Calculated properties

DFT (PBEsol) gives the pyrite palladium diselenide (001) surface (d_slab = 9.4 Å) a work function φ of 4.82 eV. Experiment gives PdSe2 (puckered pentagonal layered, Pbca) a work function of 4.88 eV (film, 20 layers, Kelvin probe force microscopy). PBE+D3 predicts that a neutral Cu-site vacancy (V_{Cu}) in La₂AgCuSb₄ (P-4m2, #115) (supercell size: 32 atoms) has a N(E) within ~0.4 eV of EF of 0.330 states/eV per atom.